DFT results

According to GFN1-xTB (tight binding), RuNi3Si8 [Cmmm] (-0.5% biaxial strain in the (001) plane) has an average volume per atom of 15.2 Å3/atom.
According to PET-OMAD-S+D3(BJ) (machine-learned potential), ordered BiSbSe₁.₅Te₁.₅ [R3m, rhombohedral] (+2% uniaxial strain along [11-20]) has an average volume per atom of 28.2 Å3/atom.
According to PET-MAD-S 1.6 (machine-learned potential), C₅PbSi₄ [R3m, rhombohedral] has an average volume per atom of 11.9 Å3/atom.
According to SevenNet-0 (machine-learned potential), As₂K₂S₆Sn [P3̄, trigonal] (remark: doubtful) has an average volume per atom of 27.4 Å3/atom. Experimentally, it has a volume of 25.59 Å³/atom (293 K, diffraction).
At the SevenNet-0 (machine-learned potential) level, GeNbSi₃Ti [C2, monoclinic] (-0.5% uniaxial strain along [100]) shows an average volume per atom of 15.0 Å3/atom.
At the PBE level, SiC [P-6m2] shows an average volume per atom of 9.1 Å3/atom. When SiC (R3m) is measured, the volume is 10.35 Å³/atom (diffraction).
At the PBE level, Ge₄SnZr₃ [P3m1, trigonal] shows an average volume per atom of 27.3 Å3/atom.
At the CHGNet 0.3.0 (machine-learned potential) level, hcp hafnium metal shows an average volume per atom of 22.4 Å3/atom. In experiments on it, the volume is 22.35 Å³/atom (diffraction).
According to PET-OMAD-S (machine-learned potential), ordered Sn₀.₈₇₅Si₀.₁₂₅ [P3m1, trigonal] (+1.5% biaxial strain in the (10-10) plane) has an average volume per atom of 33.3 Å3/atom.
At the SevenNet-l3i5 (machine-learned potential) level, NbCo2NiSi2 [Pmn21] shows an average volume per atom of 12.3 Å3/atom.
At the PET-MAD-S 1.6 (machine-learned potential) level, N₆Ta₅V [P6̄, hexagonal] (-0.5% uniaxial strain along [1-100]) shows an average volume per atom of 11.1 Å3/atom.
At the PBE level, Al₂MnNi [P4/mmm, tetragonal] shows an average volume per atom of 12.6 Å3/atom.